Na4Cr3Mn3O12 (#22)
functional: r2SCAN meta-GGA
net spin moment: 0.86 μ_B/atom

Mn3VO4F3 (#146)
functional: PBE+U
V/N: 21.1 Å3/atom

RbNaO (P4/nmm)
functional: DFT (PBEsol)
effective mass of electrons: 0.38 m_0

Ta6AlSiC4 (#187)
functional: PET-OMAD-S (machine-learned potential)
remark: without LO-TO splitting
ω_max(Γ): 650 cm⁻¹

Ge2SbScSe5 (#156)
functional: MACE-MPA-0 (machine-learned potential)
remark: doubtful: it includes the strain energy of another functional's geometry
E_f: -0.62 eV atom⁻¹

In3AlP4 (#160)
functional: DFT (PBEsol)
remark: doubtful
average electronic part of the relative permittivity: 10.44
zero-frequency electronic refractive index (directional average): 3.232

Sb2SSeTe (#160), biaxially strained by +1.5% in the (0001) plane
functional: PBE+D3(BJ)
computed band gap: 0.36 eV

B2 CoAl (Pm-3m), on the lattice of CoFe
functional: EAM (force field)
speed of sound (longitudinal, polycrystalline): 7.586 km s⁻¹
transverse wave speed cT in a polycrystalline solid: 3.363 km s⁻¹
Debye temperature from elastic constants: 502.5 K
measured: unstrained CoAl (Pm-3m): Debye temperature 630 K (calorimetric, adiabatic low-temperature calorimetry)